BaSrSi4 (P2/m)
functional: DFT (LDA)
average volume per atom: 23.3 A^3/atom

Ba2CaCl6 (I4/mmm)
functional: DFT (PBEsol)
electron band mass: 0.42 m0

CuO (P42/mmc)
functional: DFT (PBE)
lattice parameter along the a axis: 2.958 angstrom
cell parameter along the c axis: 5.179 angstrom
density ρ: 5.830 g/cc
average nearest-neighbor distance ⟨dNN⟩: 1.966 angstrom
lab value: CuO (tenorite, C2/c): density = 6450 kg/m³, or 6.45 g/cm³

V₂CN (P4/mmm), -0.8% biaxial strain in the (110) plane
functional: DFT (LDA)
remark: without LO-TO splitting
highest optical phonon frequency at Γ: 657 cm-1

molybdenum monocarbide (Fm3̄m), on the lattice of VC
functional: CHGNet 0.3.0 (machine-learned potential)
Hill shear modulus: 34.92 GPa
Hill-averaged Young's modulus: 102.8 GPa
C11: 760.7 GPa
C12: 537.4 GPa
C44: 11.66 GPa
Voigt-Reuss-Hill Poisson ratio ν_VRH: 0.472
lab value: unstrained MoC (hexagonal): Poisson's ratio = 0.204

BAl₂As₂Sb (Imm2)
functional: HSE06@PBE
computed minimum direct energy gap: 2.131 eV

MgCdPI (P3m1)
functional: PBEsol+D3(BJ)
average volume per atom: 28.5 A^3/atom

ordered Mg₀.₅Zn₀.₅O (P3m1), -2.4% biaxial strain in the (0001) plane
functional: DFT (PBEsol)
lattice parameter along the a axis: 3.153 angstrom
cell parameter along the c axis: 16.06 angstrom
density ρ: 4.385 g/cc
average nearest-neighbor distance ⟨dNN⟩: 1.954 angstrom
minimum distance from Zn to its nearest neighbors: 1.958 angstrom
largest Zn–ligand distance in the first coordination shell: 1.965 angstrom

Ba₃Cd₂Sb₄ (C2/m), -1% uniaxial strain along [010]
functional: PET-OMat-S (machine-learned potential)
energy relative to the unstrained structure: 0.391 meV atom⁻¹
axial stress under uniaxial loading (tensile positive): -0.332 GPa

Pd2Si (P63/mmc)
functional: DFT (PBE)
average volume per atom: 14.4 A^3/atom
lab value: Pd2Si (P-62m): volume = 13.94 Å³/atom (diffraction)

ordered In₀.₂₅Al₀.₇₅N (Pm)
functional: DFT (PBE)
average volume per atom: 11.9 A^3/atom

W₄PI (P4mm)
functional: rev-vdW-DF2
remark: doubtful
average nearest-neighbor distance ⟨dNN⟩: 2.706 angstrom
cell parameter along the c axis: 10.56 angstrom

ordered Sc₀.₅In₀.₅N (C2/m), +0.75% biaxial strain in the (001) plane
functional: DFT (LDA)
average volume per atom: 11.7 A^3/atom

CdBiSbTe4, sheet
functional: DFT (PBE)
computed electronic band gap: 0.62 eV

ordered NiSi₀.₂₅Ge₀.₇₅ (Pm)
functional: DFT (PBEsol)
minimum distance from Si to its nearest neighbors: 2.259 angstrom
largest Si–ligand distance in the first coordination shell: 2.427 angstrom

HfNb₂TiSi₄ (Pmmm), at 10 GPa
functional: DFT (PBEsol)
lattice parameter along the a axis: 3.545 angstrom
lattice constant b: 4.407 angstrom
cell parameter along the c axis: 7.484 angstrom
density ρ: 7.449 g/cc
average nearest-neighbor distance ⟨dNN⟩: 2.557 angstrom
average distance from the Nb site to its 12 nearest neighbors: 2.766 angstrom

MnAu (R3̄m)
functional: LDA (VWN)
remark: not the ground state
mean carrier speed at the Fermi energy: 4.194 10⁵ m/s
largest local spin magnetic moment μ_spin: 3.551 Bohr magnetons
lab value: MnAu (distorted CsCl type, P4/mmm): ordered moment = 3.5 μB (for Mn)

PbSn (F222), -1% biaxial strain in the (100) plane
functional: DFT (PBEsol)
lattice parameter along the a axis: 3.232 angstrom
lattice constant b: 8.366 angstrom
cell parameter along the c axis: 42.56 angstrom
density ρ: 9.405 g/cc
average nearest-neighbor distance ⟨dNN⟩: 3.067 angstrom
minimum distance from Pb to its nearest neighbors: 3.075 angstrom

Ag₃BrI₂ (P3̄m1)
functional: DFT (r2SCAN)
electron band mass: 0.19 m0

Sr2LuIn (Fm-3m)
functional: revPBE
density of states within about 0.2 eV of the Fermi energy: 0.550 states/eV per atom
mean carrier speed at the Fermi energy: 3.838 10⁵ m/s

BaSrHf2O6 (P4/mmm)
functional: DFT (PBE)
remark: doubtful: it includes the strain energy of another functional's geometry
formation energy from the elements: -3.29 eV atom⁻¹

Li₂SbNbO₆ (R3̄)
functional: CHGNet 0.3.0 (machine-learned potential)
C44: 82.34 GPa
Voigt-Reuss-Hill Poisson ratio ν_VRH: 0.269
isotropic aggregate VP: 6.733 km/s
transverse sound velocity vt of the polycrystalline aggregate: 3.785 km/s
Debye temperature from elastic wave velocities: 564.2 K

Ag₅CuSn₂ (P2₁/m), +2.4% uniaxial strain along [001]
functional: DFT (PBE)
density of states within about 0.4 eV of the Fermi energy: 0.257 states/eV per atom

Hf₂Ta₃C₅ (C2/m), -1% uniaxial strain along [010]
functional: DFT (LDA)
computed electronic band gap: 0.00 eV

Au₂Cu₂InSb (I4mm)
functional: MACE-MPA-0 (machine-learned potential)
remark: without LO-TO splitting
highest optical phonon frequency at Γ: 157 cm-1

La₂ZnGe₃Si₃ (Amm2)
functional: SevenNet-0 (machine-learned potential)
remark: without LO-TO splitting
highest optical phonon frequency at Γ: 331 cm-1

PrAu2Cd (Fm-3m), +2.25% biaxial strain in the (001) plane
functional: DFT (PBEsol)
remark: not the ground state
magnetization M: 0.58 μ_B/atom

gray selenium
functional: r²SCAN+rVV10
average volume per atom: 26.9 A^3/atom
lab value: volume = 26.10 Å³/atom (diffraction)

ordered Ga₀.₅Al₀.₅P (P3m1)
functional: DFT (PBE)
lattice parameter along the a axis: 3.884 angstrom
cell parameter along the c axis: 12.78 angstrom
density ρ: 3.156 g/cc
average nearest-neighbor distance ⟨dNN⟩: 2.382 angstrom

In6Cr2SnO8 (Immm)
functional: PBE+U
largest local spin magnetic moment μ_spin: 3.710 Bohr magnetons

Pb₂SnSSe₂ (Immm), -1.5% uniaxial strain along [100]
functional: PET-OMat-S (machine-learned potential)
average volume per atom: 28.3 A^3/atom

CsGeBrI₂ (Pmm2)
functional: PET-MAD-S 1.6 (machine-learned potential)
remark: without LO-TO splitting
highest optical phonon frequency at Γ: 195 cm-1